Simulation summary

[revPBE+D3] B1 KBr: isotropic shear modulus = 7.73 GPa, tensile modulus (isotropic) = 19.7 GPa, ν (polycrystalline) = 0.272, elastic stiffness c11 = 37.5 GPa, elastic stiffness c12 = 2.8 GPa, elastic stiffness c13 = 2.8 GPa; vs experiment: shear modulus = 7.9 GPa (298 K, Hill average of single-crystal elastic constants, ultrasonic), Young's modulus = 27 GPa, Poisson's ratio = 0.3 (rocksalt), C11 = 34.76 GPa (NaCl structure, single crystal, 298 K, adiabatic, ultrasonic), C12 = 5.6 GPa (single crystal, extrapolated to 0 K)
[RPBE] Ru: isotropic shear modulus = 188 GPa, tensile modulus (isotropic) = 465 GPa, ν (polycrystalline) = 0.239, elastic stiffness c11 = 541 GPa, elastic stiffness c12 = 171 GPa, elastic stiffness c13 = 160 GPa; vs experiment: shear modulus = 176 GPa, Young's modulus = 431.49 GPa (polycrystal, 298 K), Poisson's ratio = 0.25 (hcp, 298 K, annealed), C11 = 563 GPa, C12 = 187.4 GPa (hexagonal, single crystal, 293 K, ultrasonic), C13 = 168.2 GPa (hcp, single crystal, 298 K, adiabatic)
[revTPSS] NH4Cl in P-43m: isotropic shear modulus = 13.1 GPa, tensile modulus (isotropic) = 33.0 GPa, ν (polycrystalline) = 0.263, elastic stiffness c11 = 43.6 GPa, elastic stiffness c12 = 12.9 GPa, elastic stiffness c13 = 12.9 GPa
[HSE06] half-Heusler CoZrSb in F-43m: isotropic shear modulus = 90.5 GPa, tensile modulus (isotropic) = 227 GPa, ν (polycrystalline) = 0.253, elastic stiffness c11 = 307 GPa, elastic stiffness c12 = 76.6 GPa, elastic stiffness c13 = 76.6 GPa; vs experiment: Young's modulus = 207 GPa (half-Heusler, polycrystal, spark plasma sintered, PEM)
[OFR2] NaCl-type HfC: isotropic shear modulus = 189 GPa, tensile modulus (isotropic) = 453 GPa, ν (polycrystalline) = 0.197, elastic stiffness c11 = 528 GPa, elastic stiffness c12 = 110 GPa, elastic stiffness c13 = 110 GPa; vs experiment: shear modulus = 182 GPa (NaCl type, 298 K, sample density 11.94 g/cm3, not fully dense), Young's modulus = 430 GPa, Poisson's ratio = 0.18 (cubic), C11 = 500 GPa, C12 = 114 GPa (B1 NaCl, 298 K)
[OFR2] zinc-blende HgSe in F-43m: isotropic shear modulus = 13.0 GPa, tensile modulus (isotropic) = 36.0 GPa, ν (polycrystalline) = 0.383, elastic stiffness c11 = 60.0 GPa, elastic stiffness c12 = 46.7 GPa, elastic stiffness c13 = 46.7 GPa; vs experiment: shear modulus = 14.8 GPa (isotropic average of measured elastic constants), Poisson's ratio = 0.361 (isotropic average of measured elastic constants), C11 = 62.2 GPa (ultrasonic wave velocities), C12 = 43.07 GPa (300 K, 10 MHz ultrasonic pulse-echo)
[HSE06+D3] aluminate sodalite WAl6Ca4O16 in I-43m (remark: D3 may have made this false): isotropic shear modulus = 36.6 GPa, tensile modulus (isotropic) = 96.9 GPa, ν (polycrystalline) = 0.323, elastic stiffness c11 = 117 GPa, elastic stiffness c12 = 78.8 GPa, elastic stiffness c13 = 78.8 GPa
[r²SCAN+rVV10] calcite CaCO3 in R-3c: isotropic shear modulus = 33.6 GPa, tensile modulus (isotropic) = 89.4 GPa, ν (polycrystalline) = 0.328, elastic stiffness c11 = 165 GPa, elastic stiffness c12 = 70.0 GPa, elastic stiffness c13 = 64.6 GPa; vs experiment: shear modulus = 32 GPa (calcite, isotropic polycrystal average), Young's modulus = 88.3 GPa (polycrystal, pressed powder compact, 8 um particles, extrapolated to zero porosity, beam bending), Poisson's ratio = 0.31 (calcite), C11 = 148.06 GPa (calcite, single crystal, 300 K), C12 = 54.2 GPa (calcite, single crystal), C13 = 54.64 GPa (calcite, single crystal, 300 K)
[vdW-DF3-opt2] HgCs2Cl4 in Pnma: isotropic shear modulus = 3.83 GPa, tensile modulus (isotropic) = 10.5 GPa, ν (polycrystalline) = 0.367, elastic stiffness c11 = 36.0 GPa, elastic stiffness c12 = 9.1 GPa, elastic stiffness c13 = 7.7 GPa
[MS2] rock-salt ZrN: isotropic shear modulus = 157 GPa, tensile modulus (isotropic) = 394 GPa, ν (polycrystalline) = 0.253, elastic stiffness c11 = 569 GPa, elastic stiffness c12 = 115 GPa, elastic stiffness c13 = 115 GPa; vs experiment: shear modulus = 160 GPa, Young's modulus = 500 GPa (cubic), Poisson's ratio = 0.25, C11 = 471 GPa (295 K, neutron scattering), C12 = 88 GPa (rock salt)
[MS2] Nb: isotropic shear modulus = 25.1 GPa, tensile modulus (isotropic) = 71.8 GPa, ν (polycrystalline) = 0.433, elastic stiffness c11 = 256 GPa, elastic stiffness c12 = 141 GPa, elastic stiffness c13 = 141 GPa; vs experiment: shear modulus = 37.5 GPa (bcc, polycrystal, 298 K), Young's modulus = 103.4 GPa (bcc), Poisson's ratio = 0.4 (polycrystal, 295 K), C11 = 240.2 GPa (bcc, single crystal, 298 K), C12 = 134.5 GPa (bcc, single crystal, 300 K)
[vdW-DF3-opt2] gamma′-AlNi3: isotropic shear modulus = 90.1 GPa, tensile modulus (isotropic) = 234 GPa, ν (polycrystalline) = 0.297, elastic stiffness c11 = 259 GPa, elastic stiffness c12 = 158 GPa, elastic stiffness c13 = 158 GPa; vs experiment: shear modulus = 77.8 GPa (L1_2), Young's modulus = 200 GPa (L1_2, 298 K), Poisson's ratio = 0.305 (polycrystal, 298 K), C11 = 224.3 GPa (cubic, single crystal), C12 = 149 GPa
[HSE06] NaClO3 in P213: isotropic shear modulus = 14.0 GPa, tensile modulus (isotropic) = 35.4 GPa, ν (polycrystalline) = 0.266, elastic stiffness c11 = 47.7 GPa, elastic stiffness c12 = 14.0 GPa, elastic stiffness c13 = 14.0 GPa; vs experiment: shear modulus = 13.56 GPa (cubic, 298 K, Hill average of single-crystal constants, resonance), Poisson's ratio = 0.277 (cubic, 298 K, Hill average of single-crystal constants, resonance), C11 = 49.2 GPa (cubic, single crystal, 298 K), C12 = 14.2 GPa (cubic, single crystal, 298 K)
[r²SCAN0] W5B21 in P63/m (remark: perhaps far from converged in the k-mesh): isotropic shear modulus = 274 GPa, tensile modulus (isotropic) = 634 GPa, ν (polycrystalline) = 0.159
[rVV10] B2 AlNi in Pm-3m: isotropic shear modulus = 72.0 GPa, tensile modulus (isotropic) = 188 GPa, ν (polycrystalline) = 0.306, elastic stiffness c11 = 208 GPa, elastic stiffness c12 = 138 GPa, elastic stiffness c13 = 138 GPa; vs experiment: shear modulus = 71.5 GPa (B2, 298 K), Young's modulus = 184 GPa (B2, 298 K), Poisson's ratio = 0.313 (298 K), C11 = 212 GPa, C12 = 143 GPa (B2, single crystal, 298 K)
[r²SCAN0] orthorhombic ZrCaO3: isotropic shear modulus = 99.6 GPa, tensile modulus (isotropic) = 251 GPa, ν (polycrystalline) = 0.258, elastic stiffness c11 = 328 GPa, elastic stiffness c12 = 95.7 GPa, elastic stiffness c13 = 124 GPa; vs experiment: Young's modulus = 180 GPa (ceramic)